In5Ga2P4As3 (space group Cm) was studied in r2SCAN, where its a equals 18.07 Å, its lattice parameter b equals 4.141 Å and its unit-cell edge length c equals 10.16 Å.
ZnCd3Ge4N8 (space group P1) was studied in evGW0@PBEsol, where its calculated band gap Eg equals 2.21 eV.
Within LDA, ilmenite-type zinc metastannate(0001) (space group R-3) (d_slab = 9.4 Å) is found to have a CBM depth below vacuum of 5.28 eV.
Mg3Y3RhPd2(10-10) (space group P-62m) (d_slab = 6.3 Å) was studied in PBEsol, where its vacuum work function equals 3.26 eV.
The point defect As_N (6-fold site) in SrHf3N4 (space group P63/mmc) (sublattice concentration 1/24) was studied in HSE06 (remark: doubtful: it includes the strain energy of another functional's geometry), where its ΔE_sub equals 3.99 eV.
The point defect Si_P (site 2 of 5) in In5AlP5Sb (space group P3m1) (sublattice concentration 1/15) was studied in r²SCAN+D3(BJ), where its ΔE_sub equals 1.68 eV.
The point defect Ba_Sr in infinite-layer SrCuO2 (sublattice concentration 1/8) was studied in r2SCAN, where its density of electronic states g(E) within roughly 0.4 eV on either side of the Fermi level equals 0.183 states/eV per atom.
Within PET-OMat-S (machine-learned potential), Ti6V6MnCu2 (space group Fmmm) is found to have a Voigt–Reuss–Hill shear modulus of 32.00 GPa, a Young's modulus (Voigt–Reuss–Hill average) of 89.09 GPa, a frequency of the highest optical mode at Γ in the computed cell of 257.3 cm⁻¹, an E_mix (ref. Ti2V2Mn and Ti2V2Cu, both I4/mmm) of 5.129 meV atom⁻¹, a Hill-averaged Poisson ratio of 0.392 and a longitudinal sound speed in the polycrystalline material of 5.492 km s⁻¹.
The point defect Ir_Sc (q = 0) (14-fold site) in Sc3Ir2Cu (space group P4/mmm) (periodic cell with 24 atoms) was studied in r²SCAN+SOC, where its density of electronic states g(E) within roughly 0.4 eV on either side of the Fermi level equals 0.446 states/eV per atom.
A neutral Sb vacancy (next to 4 Ga) in InGa4AlSb6 (space group P2) (24-atom cell, from the pure elements) was studied in PBEsol (remark: doubtful), where its formation energy equals 2.45 eV.
The point defect V_Sc (q = 0) (site 2 of 3) in Sc5GaN6 (space group Pmmm) (periodic cell with 48 atoms) was studied in PBEsol (remark: doubtful: the moment doesn't fit the electron count, so bands are partly filled on this k-mesh), where its M_tot per cell equals 0.733 Bohr magnetons and its max. atomic spin moment ms equals 0.100 Bohr magnetons.
The point defect As_O (site 1 of 4) in CdZn3O4 (space group P21) (sublattice concentration 1/16) was studied in DSH (remark: doubtful), where its calculated largest energy gap near the Fermi level equals 1.433 eV. As measured, CdZn3O4 (alloy, P63mc) has a band gap of 2.46 eV (film, near-band-edge luminescence).